First-principles data

Crystal & System & experiment & Functional & Volume per atom [Å³/atom] \\
\hline
Pt & at 6 GPa & Pt (Fm-3m) at ambient pressure: volume 15.08 Å³/atom (diffraction) & MEAM (force field) & 14.7 \\
zinc blende AlP & at 4 GPa & - & GFN1-xTB (tight binding) & 20.4 \\